Calculated properties

SnGe3Se2Te2 in C2/m | MACE-MPA-0 (machine-learned potential) | formation energy -0.2 eV per atom
HfTi3O8 in R-3m | r2SCAN (remark: doubtful: it includes the strain energy of another functional's geometry) | formation energy -3.2 eV per atom
Sr4IBr7 in Cm | PBEsol | formation energy -2.2 eV per atom
Sn3GeO8 in Pmmm | r2SCAN+rVV10 (remark: doubtful: it includes the strain energy of another functional's geometry) | formation energy -1.9 eV per atom
CoAg in Cmmm | PBEsol | formation energy 0.5 eV per atom
BiAlO3 in I4/mcm | SevenNet-0+D3(BJ) (machine-learned potential) | formation energy -2.2 eV per atom
ZnNS3 in C2/m | LDA | formation energy -0.1 eV per atom
Sn8C7Ge in P3m1 | r2SCAN (remark: doubtful: it includes the strain energy of another functional's geometry) | formation energy 0.7 eV per atom
Fe3SSe2 in P63/mmc | LDA (remark: doubtful: it includes the strain energy of another functional's geometry) | formation energy -0.1 eV per atom
LaAlGe in I4_1md | LDA (remark: doubtful: it includes the strain energy of another functional's geometry) | formation energy -0.7 eV per atom
TiMn2 in P63/mmc | TPSS (remark: doubtful: it includes the strain energy of another functional's geometry) | formation energy -0.3 eV per atom [experiment: formation enthalpy = -86.75 kJ/mol, or -0.2997 eV/atom (298 K, drop calorimetry)]
AuBe in R-3m | PET-OMat-S (machine-learned potential) | formation energy 0.1 eV per atom
AgScO2 in P4/mmm | MACE-MPA-0 (machine-learned potential) (remark: doubtful: it includes the strain energy of another functional's geometry) | formation energy -1.7 eV per atom
Au4InGa in C2 | PBEsol | formation energy -0.2 eV per atom
Au2Ag3Cu3 in P4mm | PET-MAD-S 1.6 (machine-learned potential) | formation energy 0.0 eV per atom
Zr2NbN3 in C2/m | PW91 (remark: doubtful: it includes the strain energy of another functional's geometry) | formation energy -1.7 eV per atom
W3TiSi5 in Cm | MACE-MPA-0 (machine-learned potential) | formation energy -0.3 eV per atom
Li2InCl5 in I4/m | SevenNet-l3i5 (machine-learned potential) | formation energy -1.4 eV per atom
Ag2S in Cmcm, started as P21/c | MACE-MPA-0+D3(BJ) (machine-learned potential) (remark: doubtful: it relaxed to a cell whose proportions differ from the given one's by over 8%) | formation energy -0.1 eV per atom [experiment: Ag2S (rhombic, P21/c): formation enthalpy = -32 kJ/mol (298 K)]
Cr3Ga in Pm-3n | MACE-MPA-0 (machine-learned potential) | formation energy 0.0 eV per atom [experiment: formation enthalpy = -47.2 kJ/mol, or -0.1223 eV/atom (powder, 298 K, direct synthesis calorimetry)]
Mg3B2O6 in Pnnm | PBE | formation energy -2.7 eV per atom
KLaZr2O6 in P4/mmm | r2SCAN | formation energy -3.5 eV per atom
LiIn in Pm-3m | optB88-vdW | formation energy -0.3 eV per atom
Sr2ZrRuO6 in P4/mmm | LAK (remark: not the ground state; doubtful: it includes the strain energy of another functional's geometry) | formation energy -2.9 eV per atom